Computed values

At the LDA against the same mixture level, Co2O2(SO4)·2H2O (I-4) (compare: mixture) shows an E(compound) − E(competing-phase mixture) in DFT-LDA of 9 meV/atom.

At the DFT (PBE) level, KB2F7 (C2) shows a volume per atom of 19.9 A^3/atom.

According to r2SCAN+rVV10, BaRuO2N (Cmcm) has a volume per atom of 14.4 A^3/atom.

According to r2SCAN+U+rVV10, MnTcI6 (R3) has a crystallographic density Dx of 5.32 g cm⁻³ and an E_compound − E_competing phases of -10 meV/atom.

According to HSE06 hybrid DFT, InReO4F2 (P-1) has a theoretical min. direct gap of 5.14 eV.

According to r2SCANh, YSeF (Cmcm) has a volume per atom of 21.9 A^3/atom. In experiments on YSeF (Pnma), the volume is 21.28 Å³/atom (diffraction).

According to r2SCAN meta-GGA, Fe2Al5 (C2/m) has an E_form of -0.17 eV atom⁻¹. When Fe2Al5 (Cmcm) is measured, the formation enthalpy is -178 kJ/mol (298 K, reaction of elemental powders, possibly incomplete, DSC reaction synthesis).

At the r2SCAN meta-GGA level, Mg2FeH5 (I4/mmm) shows an E_form of -0.28 eV atom⁻¹.

According to r2SCAN+rVV10, Tl2HgBr4 (Pbam) has a volume per atom of 32.9 A^3/atom.

At the r2SCAN+rVV10 level, KAgHgI4 (I-4) shows a theoretical band gap of 2.02 eV.

According to PBEsol, Reuss's bound at 300 K, Ba2SrWO6 (C2/m) has a BR (300 K, PBEsol) of 107.5 GPa.

At the r2SCAN+rVV10 level, NaTi6Cl16 (P-3m1) shows a crystallographic density Dx of 2.85 g cm⁻³, an E_compound − E_competing phases of -6 meV/atom, a cohesive energy of 4.22 eV atom⁻¹ and a total DOS at the Fermi energy of 0.30 per eV per atom.